formula  space group  case  expt.  theory  computed smallest valence-to-conduction band gap at the same k-point [eV]
CsCdI2Br  Pmmm  +1.2% uniaxial strain along [010]  -  HSE06@PBE  2.228
InGaZnO4  R3m  +3.38% shear strain between [0001] and [1-100]  unstrained InGaZnO4 (R-3m): band gap = 3.27 eV (powder, optical gap)  GGA-PBEsol  1.131